Task: estimate the r2SCAN result for Na2AsPS4 in #1 (uniaxial strain ∥ [001]: +1%).
Answer: a 5.599 Å, cell length b 5.764 Å, lattice constant c 6.898 Å, ρ 2.476 g/cc, nearest-neighbor distance averaged over all atoms 2.311 Å and shortest bond length from As to its first coordination sphere 2.176 Å

As measured, Pb (Fm-3m) has a density of 11.34 g/cm³ (cast).
Task: estimate the r2SCAN result for diamond-structure Pb in #227.
Answer: a 6.951 Å, ρ 8.194 g/cc, nearest-neighbor distance averaged over all atoms 3.010 Å and average bond length from Pb to its 4 closest atoms 3.010 Å

Q: What does r2SCAN give for ordered Ga0.75Al0.25N in #160?
A: The a is 3.158 Å, the lattice constant c is 30.95 Å, the ρ is 5.446 g/cc and the nearest-neighbor distance averaged over all atoms is 1.923 Å.

Task: estimate the r²SCAN+D3(BJ) result for TiMoS3Se in #156 (uniaxial strain ∥ [11-20]: +0.75%).
Answer: a 3.281 Å, lattice constant c 12.27 Å, ρ 4.607 g/cc, nearest-neighbor distance averaged over all atoms 2.434 Å, shortest bond length from Ti to its first coordination sphere 2.416 Å and d_max from Ti to its first coordination shell 2.426 Å

Task: estimate the r2SCAN result for TaNbCuAl3 in R3m (-1% uniaxial strain along [1-100]).
Answer: a 5.079 Å, lattice constant c 11.91 Å, ρ 7.787 g/cc, nearest-neighbor distance averaged over all atoms 2.611 Å, shortest bond length from Ta to its first coordination sphere 2.896 Å and d_max from Ta to its first coordination shell 3.141 Å

Task: estimate the r2SCAN result for SrTiPt2Ga in #119.
Answer: a 4.169 Å, lattice constant c 11.57 Å, ρ 9.832 g/cc, nearest-neighbor distance averaged over all atoms 2.720 Å, shortest bond length from Ga to its first coordination sphere 2.589 Å and d_max from Ga to its first coordination shell 2.589 Å

In experiments on PdSi (Pnma), a = 5.617, b = 3.391, c = 6.153 Å (diffraction, on the paper's own axes). In experiments on unstrained PdSi (MnP type, Pnma), the density is 7.693 g/cm³ (X-ray density).
Q: What does r2SCAN give for MnP-type PdSi in #62 (biaxially strained by -3% in the (001) plane)?
A: The a is 5.402 Å, the cell length b is 3.351 Å, the lattice constant c is 6.342 Å, the ρ is 7.783 g/cc, the nearest-neighbor distance averaged over all atoms is 2.418 Å and the shortest bond length from Si to its first coordination sphere is 2.418 Å.

Task: estimate the HSE06 result for Cd3S2Se in #71 (under 0.5 GPa).
Answer: a 3.900 Å, cell length b 5.527 Å, lattice constant c 11.71 Å, ρ 6.319 g/cc, nearest-neighbor distance averaged over all atoms 2.718 Å and shortest bond length from Cd to its first coordination sphere 2.697 Å

Q: What does HSE06 give for Ga3BP4 in #115 (biaxially strained by +2.25% in the (001) plane)?
A: The a is 3.751 Å, the lattice constant c is 10.51 Å, the ρ is 3.862 g/cc, the nearest-neighbor distance averaged over all atoms is 2.267 Å, the shortest bond length from Ga to its first coordination sphere is 2.338 Å and the d_max from Ga to its first coordination shell is 2.348 Å.

Experimentally, Ta2GaC (P63/mmc) has a = 3.1, c = 13.57 Å (MAX phase) and a density of 13.05 g/cm³ (theoretical density from lattice parameters).
Q: What does r2SCAN give for Ta2GaC MAX phase?
A: The a is 3.105 Å, the lattice constant c is 13.57 Å, the ρ is 13.01 g/cc and the nearest-neighbor distance averaged over all atoms is 2.334 Å.

Task: estimate the r²SCAN+D3(BJ) result for HfZr2Se3S3 in #1.
Answer: a 6.065 Å, cell length b 6.432 Å, lattice constant c 6.433 Å, ρ 5.302 g/cc and nearest-neighbor distance averaged over all atoms 2.586 Å

Task: estimate the r2SCAN result for ordered Ta0.5Nb1.5Ni in #38 (biaxially strained by -0.8% in the (100) plane).
Answer: a 3.609 Å, cell length b 4.167 Å, lattice constant c 12.23 Å, ρ 10.42 g/cc, nearest-neighbor distance averaged over all atoms 2.606 Å and shortest bond length from Ni to its first coordination sphere 2.596 Å